Calculated properties

Calculations on PbBi2Nb2O9 in I4/mmm with PBE+D3(BJ) yield a volume of 14 Å³ per atom. Measurements on it find a volume of 13.78 Å³/atom (diffraction).